Computed values

HSE06+D3 gives Ga7AlTeSe7 in P3m1 an atomic volume of 25.9 Å³ per atom.
Measurements on Sb2Te3 (R-3m) find a volume of 31.24 Å³/atom (diffraction). HSE06 predicts that Sb2Te3 in No. 167 has an atomic volume of 35.9 Å³ per atom.
In experiments on Ir3Zr (Pm-3m), the volume is 15.29 Å³/atom (diffraction). SevenNet-l3i5 (machine-learned potential) predicts that Cu3Au-type Ir3Zr has an atomic volume of 15.8 Å³ per atom.
r2SCAN gives AuAg2KS2 in No. 15 an atomic volume of 27.0 Å³ per atom.
vdW-DF-cx predicts that LaCoZn6 in P4/mmm (remark: not the ground state) has an atomic volume of 16.9 Å³ per atom.
r2SCAN gives Al3Cu8CoTi4 in No. 123 (-1.6% biaxial strain in the (001) plane) (remark: doubtful) an atomic volume of 13.2 Å³ per atom.
PBEsol gives Sn2Cu4MgSr in No. 166 an atomic volume of 18.6 Å³ per atom.
PET-MAD-S 1.6 (machine-learned potential) predicts that HfZrIn6 in P4/nmm has an atomic volume of 22.1 Å³ per atom.
PET-MAD-S 1.6+D3(BJ) (machine-learned potential) predicts that ordered Ga0.125Al0.875P0.25As0.75 in No. 6 (+1% biaxial strain in the (100) plane) has an atomic volume of 22.2 Å³ per atom.
SCAN+rVV10 gives SrNaSb in No. 194 (+0.5% uniaxial strain along [1-100]) an atomic volume of 31.3 Å³ per atom.
In experiments on PbSe (Fm-3m), the volume is 28.71 Å³/atom (diffraction). r2SCAN predicts that CsCl-type PbSe has an atomic volume of 26.7 Å³ per atom.
MS-PBEl gives Al7Ni3Pt2Rh2 in No. 123 an atomic volume of 13.0 Å³ per atom.
In experiments on unstrained Au (Fm-3m), the volume is 16.88 Å³/atom (293 K, diffraction). PBEsol gives Au in Fm-3m (+0.75% biaxial strain in the (111) plane) an atomic volume of 17.3 Å³ per atom.
r2SCAN gives Ga2CuAgTe3Se in No. 1 (P1 order with 50% unlike pairs) an atomic volume of 27.7 Å³ per atom.
Experiment gives PtFe3 (Pm-3m) a volume of 12.97 Å³/atom (diffraction). MEAM (force field) gives L12 PtFe3 an atomic volume of 12.6 Å³ per atom.
When C12H6Se6 (C2/c) at ambient pressure is measured, the volume is 16.01 Å³/atom (295 K, diffraction). LDA gives C12H6Se6 in No. 15 (at 6 GPa) an atomic volume of 11.3 Å³ per atom.
PET-OMat-S+D3(BJ) (machine-learned potential) predicts that TlNaBr2Cl2 in No. 8 has an atomic volume of 28.2 Å³ per atom.
PBEsol gives Pd5Zr3 in No. 123 (+0.75% uniaxial strain along [110]) an atomic volume of 17.2 Å³ per atom.
r2SCAN predicts that Ir2FeHf3 in No. 123 has an atomic volume of 16.8 Å³ per atom.
Measurements on unstrained InCuTe2 (I-42d) find a volume of 29.33 Å³/atom (diffraction). PBEsol gives chalcopyrite InCuTe2 (-1% biaxial strain in the (001) plane) an atomic volume of 29.4 Å³ per atom.
Experiment gives unstrained SiO2 (C2221) a volume of 15.08 Å³/atom (diffraction). PET-OMat-S (machine-learned potential) gives orthorhombic tridymite (SiO2) in No. 20 (-1% uniaxial strain along [100]) an atomic volume of 15.4 Å³ per atom.
PET-OMat-S (machine-learned potential) predicts that Zr2Ca2S3O3 in No. 42 has an atomic volume of 18.3 Å³ per atom.
AM05 gives Pt2Si3 in No. 194 (at 4 GPa) an atomic volume of 15.4 Å³ per atom.
PET-OMat-S (machine-learned potential) gives Ag4Co in Ibam an atomic volume of 16.9 Å³ per atom.